* Cu2 In1 Mg3 (P4/mmm), (001) plane strained biaxially by -1.5%: PBEsol computed bandgap 0.0 eV
* Al2 As3 B4 Sb3 (P3m1): CAM-B3LYP+SOC computed bandgap 3.7 eV
* Ag1 Al3 In1 (I4mm): LDA computed bandgap 0.0 eV
* Ga4 La4 O4 S5 Se3 (Pm): HSE12s+SOC computed bandgap 2.9 eV
* Ti2Ge3C5 (P3m1): DD-r2SCANH computed bandgap 1.6 eV
* Hf1 Ni1 Rh2 (P4/mmm): PBEsol+SOC computed bandgap 0.0 eV
* Hf2 O1 Ti2 (P4/mmm), [110] axis strained uniaxially by -1%: PBEsol+DMFT computed bandgap 0.0 eV
* Ag2 B2 Se1 Te3 (C2): HSE06 computed bandgap 1.8 eV
* Br1 Cl3 Li4 (Pm-3m), (001) plane strained biaxially by +1.2%: DSH+SOC computed bandgap 8.8 eV
* Al1 Ga1 Pd2 (Cmcm): HSE06 computed bandgap 0.0 eV
* Li3 O4 Ta1 (C2/m): HSE06 computed bandgap 3.8 eV [experiment: Li3 O4 Ta1 (alloy, Fm-3m): band gap 4.65 eV]
* Mn1 Se2 Zn1 (P-4m2): HSEsol (remark: not the ground state) computed bandgap 1.7 eV
* As1 Cd1 Sb1 Sr2 (Cmc21), (010) plane strained biaxially by +1%: DD-r2SCANH computed bandgap 1.1 eV
* LuCo2Ge2 (I4/mmm), +1.5% uniaxial strain along [001]: r2SCAN computed bandgap 0.0 eV
* Si1 V1 (Pnma): HSE06 computed bandgap 0.0 eV
* Bi2 O4 Sr1 (R-3m), [11-20] axis strained uniaxially by +1.5%: GW (G0W0 from HSE06) computed bandgap 3.5 eV